Computed values

- Au2CrF6 (P4_2/mnm): PBE+U volume 15.3 Å³ per atom
- Sr2TiRuO6 (P4/mbm), under biaxial strain of +1% in the (001) plane: DFT-PBE volume 12.5 Å³ per atom
- Zr4CoAg (I422): MACE-MPA-0 (machine-learned potential) shear modulus (Hill average) 16.93 GPa, Young's modulus (Hill average) 48.38 GPa, elastic constant C11 131.6 GPa, elastic constant C12 116.0 GPa, elastic constant C13 88.43 GPa, elastic constant C33 164.4 GPa
- FeI3O9 (P63): optB88-vdW (remark: not the ground state; doubtful) largest spin moment on one atom 3.920 μB; vs lab value: ordered moment 4.08 μB (for Fe, 1.6 K, neutron powder diffraction)
- Co2PtAl4 (Cm), in the Co2NiAl4 lattice: WC density of states within about 0.2 eV of the Fermi level 0.542 states/eV per atom, spin polarisation near the Fermi level -17.73 %, largest spin moment on one atom 0.424 μB
- ordered MoSe0.5Te1.5 (P3m1), under biaxial strain of -1.2% in the (0001) plane: DFT (LDA) electron effective mass 0.48 electron masses
- W2Mo2S3Se5 (Pm): PBE+D3(BJ) formation energy -0.76 eV per atom
- Hf3ScN4 (Pm-3m): DFT (r2SCAN) density 11.56 g/cm³, mean distance to the nearest neighbour 2.252 Å, lattice constant a 4.505 Å, mean distance from the Sc site to its 6 nearest neighbours 2.252 Å